First-principles data

crystal  space group  system  measured  functional  remark  result
LiNi2Au9  P-3m1, no. 164  -  -  MACE-MPA-0 (machine-learned potential)  -  bulk elastic modulus 124 GPa
Te2O2I7F  P1, no. 1  -  -  rVV10  doubtful  directional harmonic mean hole mass ⟨1/m_h*⟩⁻¹ 0.942 mₑ
ZrMo5  P4/mmm, no. 123  -  -  PET-OMat-S (machine-learned potential)  -  ΔH_f -0.02 eV atom⁻¹
NbNi2  P6/mmm, no. 191  -  -  HISS  -  lowest ω_opt(Γ) (< 0 if imaginary) -55.89 cm⁻¹
Ta3Pd2  I4/mmm  -  -  HSE  -  ΔH_f -0.40 eV atom⁻¹
Ba2ZnCd  P4/mmm, no. 123  -  -  HSE  -  bulk elastic modulus 20 GPa
Cd2HfO4  Cmmm, no. 65  -  -  HSE  -  theoretical E_gap 2.91 eV
InGa3P4  P3m1  -2.4% biaxial strain in the (10-10) plane  -  r²SCAN  -  strain energy per atom 14.31 meV atom⁻¹; half-trace of the in-plane stress tensor (compression negative) -4.548 GPa
Co2FePb  Fm-3m  -  -  r²SCAN  -  lowest ω_opt(Γ) (< 0 if imaginary) 154.0 cm⁻¹
AlGa4P4Sb  R3m  -  -  HSE  -  theoretical lowest direct band-gap energy E_dir 0.603 eV; directional harmonic mean hole mass ⟨1/m_h*⟩⁻¹ 0.215 mₑ
ScPt2Zn3  P6/mmm, no. 191  +0.5% biaxial strain in the (0001) plane  -  PET-MAD-S 1.6 (machine-learned potential)  -  volume per atom 16.3 Å³ per atom
GaBiSe4  Cmmm, no. 65  -  -  r²SCAN  without LO-TO splitting  maximum zone-center phonon frequency (no LO-TO splitting) 173 cm⁻¹
CdCN2  R-3m, no. 166  +0.5% biaxial strain in the (0001) plane  unstrained CdCN2 (R-3m): volume 13.10 Å³/atom (diffraction)  PET-MAD-S 1.6 (machine-learned potential)  -  volume per atom 13.3 Å³ per atom
BaTe  P63/mmc  at 1.5 GPa  BaTe (Fm-3m) at ambient pressure: refractive index 2.44 (at 589 nm); BaTe (rock-salt, Fm-3m) at ambient pressure: electronic permittivity 5.66  GGA-PBEsol  -  lowest ω_opt(Γ) (< 0 if imaginary) 62.19 cm⁻¹; average high-frequency dielectric constant 6.357; zero-frequency electronic refractive index (directional average) 2.521; n_e − n_o 0.015
CdZn4Te5  P3m1, no. 156  +2% biaxial strain in the (0001) plane  -  r²SCAN  -  lowest ω_opt(Γ) (< 0 if imaginary) 15.74 cm⁻¹; average high-frequency dielectric constant 7.665; zero-frequency electronic refractive index (directional average) 2.768
Sr2Mg2Zn3AgSi4  Cm, no. 8  -  -  GGA-PBEsol  -  density 4.498 g/cm3; mean nearest-neighbour (NN) spacing 2.627 angstrom; lattice parameter a 16.87 angstrom; length of lattice vector b 4.200 angstrom; lattice constant c 7.369 angstrom; lattice angle β of the conventional cell 115.1 degrees